DFT results

Within mBJ, trigonal Mg3Cd3Se2Te4 (P3m1) is found to have a computed direct band gap of 1.980 eV.
Sc6InYN8 (R3m) was studied in PET-OMat-S+D3(BJ) (machine-learned potential), where its incompressibility equals 194 GPa.
Within LDA, Nb3SeTe8 (C2/m) is found to have a D(E) averaged from about 0.4 eV below to about 0.4 eV above EF of 0.688 states/eV per atom.
Measurements on BaF2 (Fm-3m) find a highest zone-centre phonon of 240.9 cm⁻¹ (fluorite, single crystal, 300 K, Raman spectroscopy). cubic BaF2 (Fm-3m) was studied in GGA-PBEsol (remark: without LO-TO splitting), where its ω_max(Γ) equals 243 cm^-1.
NaLiAl2Te4 (I-4) was studied in mBEEF, where its average electron effective mass equals 0.63 m0.
Within PET-OMat-S (machine-learned potential), tetragonal TiIrRhAl6 (P4mm) is found to have a softest optical mode frequency at q = 0 (negative if unstable) of 84.83 cm^-1.
orthorhombic Be2PN3 (Cmc21) (under 2.5 GPa pressure) was studied in HSE06+BSE, where its refractive index at 589 nm including excitonic effects equals 2.148.
Within LDA, tetragonal ordered Mg0.25Hg0.75O (I4/mmm) is found to have a heat of formation of -1.21 eV atom⁻¹.
monoclinic ordered Hg0.5Zn0.5S0.5Se0.5 (Cm) was studied in PET-OMat-S (machine-learned potential), where its V/N equals 25.1 A^3/atom.
Within r2SCAN+D3(BJ), NaBeP (P63/mmc) is found to have a computed VBM–CBM gap of 1.78 eV.
LaZrNbO6 (P312) was studied in DD-RSH-CAM, where its computed direct band gap equals 6.687 eV.
Within r²SCAN, tetragonal ZrMoN (P4/nmm) (-0.5% [110] uniaxial strain) is found to have an average Poisson strain of 0.115 %.
Within GGA-PBEsol, orthorhombic ReRh2 (Cmcm) (under 5 GPa pressure) is found to have a D(E) averaged from about 0.2 eV below to about 0.2 eV above EF of 0.617 states/eV per atom.
Experiment gives ZnTe (F-43m) a volume of 28.22 Å³/atom (diffraction). Within r2SCAN+D3(BJ), tetragonal ZnTe (P42/mnm) is found to have a V/N of 29.5 A^3/atom.
Within GGA-PBEsol, AuSbO2 (P21/m) is found to have a V/N of 15.8 A^3/atom.
Within rMGGAC, tetragonal Al2Se5 (I4/m) (+2% [100] uniaxial strain) is found to have a computed direct band gap of 2.380 eV.
orthorhombic ordered Ba0.5Sr0.5Zn2InGa (Amm2) (with the lattice vectors of BaSrMg4In2Ga2) was studied in HISS, where its D(E) averaged from about 0.2 eV below to about 0.2 eV above EF equals 0.273 states/eV per atom.
Within GFN1-xTB (tight binding), trigonal GeSi10C (P3m1) (under biaxial strain of +1.5% in the (11-20) plane, other dimensions fixed) is found to have a computed VBM–CBM gap of 0.00 eV.
tetragonal Be2CuAlTe4 (I-42m) (under 3 GPa pressure) was studied in PET-OMat-S (machine-learned potential), where its V/N equals 24.1 A^3/atom.
orthorhombic Ni3Au3Pd2 (C222) was studied in r²SCAN, where its heat of formation equals 0.06 eV atom⁻¹.
rhombohedral AgCuAl2 (R3m) was studied in HSE, where its softest optical mode frequency at q = 0 (negative if unstable) equals 64.97 cm^-1.
Within GGA-PBEsol, tetragonal ordered BaZr0.5Hf0.5O3 (P4/mmm) is found to have a computed VBM–CBM gap of 3.29 eV.
Within DD-PBE0, CsGaS2 (C2) is found to have a computed direct band gap of 5.342 eV.
Within HSE, tetragonal Al4NP2Bi (P-4m2) is found to have an incompressibility of 90 GPa.